| Crystal | Symmetry | Case | experiment | Functional | Calculated minimum direct energy gap [eV] |
|---|---|---|---|---|---|
| Ga2CS | P3m1 | - | - | PBE0 | 3.051 |
| Pb3Hf2SnO9 | Cm | - | - | revPBE | 3.089 |
| TiGeSiO6 | P2 | - | - | PBE0 | 6.857 |
| TiSiO4 | Cmmm | uniaxially strained by +2.4% along [100] | - | GW (G₀W₀@PBE) | 2.722 |
| AlSb | - | +0.8% isotropic strain within the (001) plane | unstrained AlSb (sphalerite, F-43m): smallest direct gap 2.38 eV | GW (G₀W₀@PBE) | 2.233 |
| BaSrTi2O6 | Pmm2 | uniaxially strained by +2.4% along [001] | BaSrTi2O6 (alloy, Pm-3m): smallest direct gap 3.96 eV (film, optical transmittance) | HSE06 hybrid DFT | 3.836 |
| GeSi5 | Pmma | at 4.5 GPa | - | GGA-PBEsol | 0.528 |
| Na2HI | P4/mmm | at 1 GPa | - | DFT-LDA | 1.316 |
| RbLaTiO4 | I4mm | -1.6% isotropic strain within the (100) plane | - | GGA-PBE | 2.554 |
| Ga2AlSb3 | Imm2 | at 3 GPa | - | PBE+D3(BJ) | 0.799 |
| Al3PAsSb | Cm | - | - | GGA-PBEsol | 0.786 |
| SnSiO4 | Cmmm | in the unit cell of TiSiO4 | - | LAK | 4.158 |